Simulation summary

[DFT-r2SCAN] CrB2 (chromium diboride) in Pbam, no. 55: maximum on-site magnetic moment = 2.77 μB, spontaneous magnetization = 0.00 T, absolute DOS spin polarization at EF = 0.00 %; vs experiment: CrB2 (P6/mmm): ordered moment = 0.5 μB (for Cr, in a cycloidal order, by neutron scattering, on a very thin sample)